DFT results

Q: What does SevenNet-0 (machine-learned potential) give for LaHfSbO6 (P312, trigonal)?
A: The C44 is 50.66 GPa, the ν_VRH is 0.322, the polycrystalline longitudinal sound velocity is 5.361 km s⁻¹, the transverse wave speed cT in a polycrystalline solid is 2.745 km s⁻¹ and the θD from the mean sound velocity is 374.1 K.

Q: What does r²SCAN give for KIrS2 (P-3m1, trigonal)?
A: The calculated smallest direct gap is 1.696 eV.

Q: What does HSE06 give for Mg2Sc2Cu (I4/mmm)?
A: The electronic density of states near the Fermi level (within about 0.2 eV) is 0.365 states/eV per atom.

Q: What does HSE06 give for Sn2Si4C3Ge3 (Pmm2, orthorhombic) (-1% biaxial strain in the (010) plane)?
A: The calculated VBM–CBM gap is 0.00 eV.

Q: What does HSE06 give for TaPtNi2 (P4/mmm, tetragonal)?
A: The mean atomic volume is 13.3 Å^3/atom.

Task: estimate the r²SCAN result for BaMnOsO6 (P312, trigonal) (-3% biaxial strain in the (0001) plane).
Answer: magnetization M 0.56 μB/atom

Q: What does BLYP give for CoIn2 (P6_222, hexagonal) (at 7.5 GPa)?
A: The electronic density of states near the Fermi level (within about 0.4 eV) is 0.843 states/eV per atom.

Task: estimate the PBEsol result for body-centered cubic Pt.
Answer: mean atomic volume 15.2 Å^3/atom
In experiments on Pt (Fm-3m), the volume is 15.09 Å³/atom (diffraction).

Q: What does HSE06 give for InAlW2O8 (P-3m1, trigonal)?
A: The calculated VBM–CBM gap is 5.29 eV.

Task: estimate the PBEsol+D3(BJ) result for Be3CdS4 (P-43m).
Answer: E_form -0.96 eV/atom

Q: What does SevenNet-0 (machine-learned potential) give for Y2Hf2Ir3 (R-3m) (remark: doubtful: it relaxed to a cell whose proportions differ from the given one's by over 8%; without LO-TO splitting)?
A: The highest Γ-point phonon frequency is 166 1/cm.

Task: estimate the r2SCAN+rVV10 result for Y2Ag4In3 (P-3m1, trigonal).
Answer: calculated VBM–CBM gap 0.00 eV